According to PBE0@PBE, a sheet of zirconium tin sulfide (ZrSn3S8) (uniaxial strain of -1.5% in the sheet plane, transverse to the shortest primitive vector) has an IP of 7.64 eV.
According to RPBE, indium phosphide has a hole effective mass (harmonic mean over directions) of 0.125 m0. Experimentally, InP (F-43m) has a hole mass of 0.56 m_e (300 K).
At the PBEsol level, In2GaAs2Sb (P3m1) shows a N(E) within ~0.2 eV of E_F of 0.069 states/eV per atom.
At the PBEsol+D3(BJ) level, gray selenium (Se) ((10-10) in-plane biaxial strain of +0.8%) (remark: without LO-TO splitting) shows a highest-frequency Γ mode without LO–TO splitting of 191 1/cm. When unstrained Se (trigonal selenium, P3121) is measured, the highest zone-centre phonon is 237 cm⁻¹ (single crystal, A1, Raman).
According to PBEsol, PtPb4 (P4/nbm) (-1.5% biaxial strain in the (100) plane) has an average volume per atom of 26.1 Å³/atom. As measured, unstrained PtPb4 (P4/nbm) has a volume of 26.55 Å³/atom (diffraction).
At the PET-OMat-S (machine-learned potential) level, GdHf2Ge2 (I4/mmm) shows a lowest zone-center optical phonon frequency (negative if imaginary) of 86.82 1/cm.
According to PBEsol, wurtzite InN (P63mc) (remark: without LO-TO splitting) has a highest-frequency Γ mode without LO–TO splitting of 560 1/cm. In the lab, InN (F-43m) shows a highest zone-centre phonon of 457 cm⁻¹ (film, Raman scattering).
According to LDA, yttrium scandium indium nitride (Y3Sc3InN7) (R3m) has a calculated lowest direct bandgap of 0.853 eV.